Calculated properties

Formula & Space group & System & observed & Functional & Remark & Result \\
\hline
AgCu2O6ScY2 & C2 & - & - & PBEsol & - & transverse wave speed c_T in a polycrystalline solid 2.650 km/s; Debye temperature (elastic) 364.3 K \\
InNbRh2Ta & Cmcm & - & - & PET-OMat-S (machine-learned potential) & - & E_form -0.4 eV per atom \\
CaMgS2 & P4/mmm & - & - & HSE06 & - & calculated E_g 3.2 eV \\
As2PSc6Se3 & C2/m & +1.2% uniaxial strain along [100] & - & r2SCAN+D3(BJ) & - & volume 20 Å³/atom \\
NbSbZr & I4/mmm & - & - & r2SCAN+D3(BJ)+SOC & - & E_form -0.7 eV per atom \\
AuIn4Pd2 & C2/m & +1.5% shear strain between [010] and [001] & - & PBEsol & doubtful: the k-mesh, or the interpolation on it, may be too coarse & minimum optical phonon frequency ω_min at the Γ point (imaginary modes negative) 65.27 cm⁻¹ \\
Pt4S2Se5Te & P3m1 & - & - & r2SCAN+D3(BJ) & - & minimum optical phonon frequency ω_min at the Γ point (imaginary modes negative) 20.43 cm⁻¹ \\
wurtzite cadmium selenide & - & -2% biaxial strain in the (10-10) plane & unstrained CdSe (P63mc): volume = 28.05 Å³/atom (diffraction) & HSE06 & - & volume 28 Å³/atom \\
Mg2BeHgS4 & R3m & - & - & r2SCAN0 & - & calculated E_g 3.1 eV \\
cubic perovskite strontium germanate & - & - & - & revTPSS & - & E_form -2.3 eV per atom \\
MgPdRhZn & F-43m & - & - & HSE06 & - & volume 14 Å³/atom \\
BaCaCdPd & R3m & - & - & MACE-MPA-0 (machine-learned potential) & - & G_VRH 6.64 GPa; Young's modulus (Voigt–Reuss–Hill average) 18.11 GPa; elastic tensor component C11 34.98 GPa; elastic tensor component C12 30.43 GPa; elastic tensor component C13 13.30 GPa; elastic tensor component C33 26.42 GPa \\
Ru4Zr3Ge & Im-3m & - & - & PBEsol & - & volume 16 Å³/atom \\
MoNbZr & Imma & - & - & PBEsol & without LO-TO splitting & highest phonon wavenumber at q = 0 (without LO–TO splitting) 318 cm⁻¹ \\
Ni2ScTi & P4/mmm & - & - & PBEsol & - & (ρλ)_ab 6.728 10⁻¹⁶ Ω m²; ρλ along the c-axis 10.03 10⁻¹⁶ Ω m² \\
Co3Si4W & R3 & - & - & PET-OMat-S (machine-learned potential) & - & minimum optical phonon frequency ω_min at the Γ point (imaginary modes negative) 122.4 cm⁻¹ \\
V5Pd & Cmmm & - & - & MEAM (force field) & doubtful: it relaxed to a cell whose proportions differ from the given one's by over 8% & minimum optical phonon frequency ω_min at the Γ point (imaginary modes negative) 141.3 cm⁻¹ \\
LaCoO3 & Imma & on the lattice of LaAlO3 & - & HSE06 & - & maximum local spin moment 0.042 μ_B \\
Pb3SeSn2Te4 & I4mm & +1.2% uniaxial strain along [100] & - & r2SCAN & without LO-TO splitting & highest phonon wavenumber at q = 0 (without LO–TO splitting) 140 cm⁻¹ \\
Mo2NZr & Cmmm & on the lattice of Hf2ZrN & - & r2SCAN & - & average nearest-neighbor distance 2.245 angstrom; avg. NN distance at the Mo site (2 neighbors) 2.183 angstrom \\
BaO2Sn & Pmmn & on the lattice of SrSnO2 & - & PBEsol & - & calculated smallest direct gap 1.263 eV \\
CaNiRuSi2 & I-4m2 & - & - & r2SCAN-L & - & volume 16 Å³/atom \\
carbon & Fd-3m & +3.38% shear strain between [001] and [110] & - & AIREBO (force field) & - & minimum optical phonon frequency ω_min at the Γ point (imaginary modes negative) 1582 cm⁻¹ \\
AuCuPdSn2 & P3m1 & - & - & PET-OMat-S (machine-learned potential) & - & minimum optical phonon frequency ω_min at the Γ point (imaginary modes negative) 35.59 cm⁻¹ \\
TiIr7 & Fm-3m & +2% biaxial strain in the (001) plane, other dimensions held & - & r2SCAN & without LO-TO splitting & highest phonon wavenumber at q = 0 (without LO–TO splitting) 192 cm⁻¹ \\
YNi3Al4 & Im-3m & - & - & HSE06 & doubtful: it includes the strain energy of another functional's geometry & YAl–NiAl mixing energy (Pm-3m endmembers as reference) 605.5 meV per atom \\
AsCuLa2S5 & Ima2 & - & - & PBEsol & - & transverse wave speed c_T in a polycrystalline solid 2.642 km/s; Debye temperature (elastic) 322.4 K \\
Hg5S3SeTe & Imm2 & - & - & PBEsol & without LO-TO splitting & highest phonon wavenumber at q = 0 (without LO–TO splitting) 248 cm⁻¹ \\
ordered MoAs0.5P0.5 & Imm2 & - & - & LAK & - & mean density of states in a window of roughly ±0.2 eV centred on E_F 0.613 states/eV per atom; mean Fermi speed 3.726 10⁵ m/s \\
CoFe2Ir6 & P-31m & - & - & r2SCAN & - & calculated E_g 0.0 eV \\
stannite Cu2GeHgS4 & I-42m & -1.5% uniaxial strain along [110] & unstrained Cu2GeHgS4 (I-42m): volume = 19.84 Å³/atom (diffraction) & HSE06 & - & volume 20 Å³/atom \\
YCuP & P-6m2 & - & - & PBEsol & - & compression modulus 121 GPa \\